Calculated properties

[r2SCAN+D3(BJ)-ATM] orthorhombic ScTaN₂O (space group Pmc2₁): calculated minimum direct energy gap = 2.301 eV
[r²SCAN] tetragonal Ba₂GaO₃Cl (space group P4/nmm): lowest optical-branch frequency at the BZ center (negative for an imaginary mode) = 41.32 cm⁻¹, ⟨ε∞⟩ = 3.889, n∞ (orientational average) = 1.972, refractive index difference ne − no = -0.075
[vdW-DF-cx] orthorhombic Nb-Ni compound NbNi₂ (space group Immm), +3.6% biaxial strain parallel to (001), zero out-of-plane strain: mean density of states in a window of roughly ±0.2 eV centred on EF = 0.773 states/eV per atom, average band velocity magnitude at EF = 3.691 10⁵ m/s, energy difference ΔE with respect to the unstrained lattice = 47.95 meV/atom, average in-plane stress (tensile positive) = 15.66 GPa
[r²SCAN] hexagonal Sc3In (space group P63/mmc): volume = 23.2 Å³/atom; vs measured: volume 23.13 Å³/atom (diffraction)
[PBEsol] orthorhombic GaAlNAs (space group Pmn2₁) (remark: without LO-TO splitting): top zone-centre optical mode = 641 cm⁻¹
[r²SCAN] monoclinic Sc₂SbS (space group C2/m): volume = 21.3 Å³/atom
[GFN1-xTB (tight binding)] tetragonal lead mercury telluride Pb₃HgTe₄ (space group P4/mmm): bulk modulus = 88 GPa
[r2SCAN+rVV10] rhombohedral iron indium fluoride FeInF₆ (space group R3̄) (remark: not the ground state): E_f = -2.73 eV/atom